Within SevenNet-0 (machine-learned potential), rutile MgF2 (P42/mnm) (-4.5% uniaxial strain along [100]) (remark: without LO-TO splitting) is found to have a maximum zone-center phonon frequency (no LO-TO splitting) of 479 1/cm. When unstrained MgF2 (rutile, P42/mnm) is measured, the highest zone-centre phonon is 511.2 cm⁻¹ (single crystal, 300 K, Raman spectroscopy).